Calculated properties

Compound	Space group	System	Method	Remark	Result	experiment
MoTe2	P63mc	-	rev-vdW-DF2	-	enthalpy of formation -0.10 eV/atom	MoTe2 (P21/m): formation enthalpy -84 kJ/mol (powder, 298.15 K, quoted from O'Hare and Hope)
FePtNi2	P4/mmm	-	PBEsol	-	enthalpy of formation -0.15 eV/atom	-
Zr4Fe2Pt2SbAs3	C2	-	PBEsol+DMFT	-	largest persistent d-electron local moment in the paramagnet 0.000 Bohr magnetons; largest instantaneous d-shell moment m_inst 1.677 Bohr magnetons	-
Hf2FeIn	P4/mmm	-	PET-OMat-S (machine-learned potential)	-	cell volume per atom 18.8 Å³ per atom	-
B1 YN	-	-1.6% biaxial strain parallel to (110)	SOGGA	without LO-TO splitting	highest-frequency Γ mode without LO–TO splitting 253 cm-1	-
HgGaCl4	P-1	uniaxial [100] strain of -2.4%	HSE06+D3	-	maximum distance from Hg to its first-shell neighbors 2.574 Å; mean transverse normal strain 0.436 %	-
CrGa12	Im-3	-	LDA	doubtful: it includes the strain energy of another functional's geometry	enthalpy of formation -0.01 eV/atom	-
Re2MoSe2Te4	P3m1	-	rVV10	-	enthalpy of formation 0.05 eV/atom	-
Zr4Pt4SnGeSi2	Pm	uniaxial [001] strain of +2.4%	PET-OMAD-S (machine-learned potential)	-	strain energy 5.628 meV per atom; longitudinal stress in uniaxial tension (+) or compression (−) 3.871 GPa	-
PtAu8	I4/mmm	-	r2SCAN	-	mean density of states in a window of roughly ±0.2 eV centred on EF 0.278 states/eV per atom; Hill shear modulus 23.35 GPa; Young's modulus (Voigt–Reuss–Hill average) 66.92 GPa; C11 195.6 GPa; C12 143.6 GPa; C13 157.6 GPa	-
Rb2NaTa3O9	P-3m1	-	PBEsol	-	cell volume per atom 12.8 Å³ per atom	-
Ag4Zn2TiGeSe8	C2	-	LDA+U	-	computed minimum direct band gap 0.734 eV	-